Computed values

ReAsF (space group P-6m2, no. 187), at 1.5 GPa
functional: optB86b-vdW
density of states N(E) averaged over approximately E_F ± 0.2 eV: 0.688 states/eV per atom

Sr2SnTiO6 (space group Fm-3m, no. 225)
functional: PBEsol
total-energy difference E − E_P4/mmm: -11.75 meV atom⁻¹

ZrTiO4 (space group Pmmn)
functional: PBEsol+U+D3(BJ)-ATM
computed direct gap E_g,dir: 2.622 eV
measured: ZrTiO4 (alloy, Pbcn): band gap = 3.65 eV (diffuse reflectance at room temperature)

ordered Ta0.5Nb0.5C (space group P-6m2, no. 187)
functional: PBE
formation energy from the elements: -0.59 eV per atom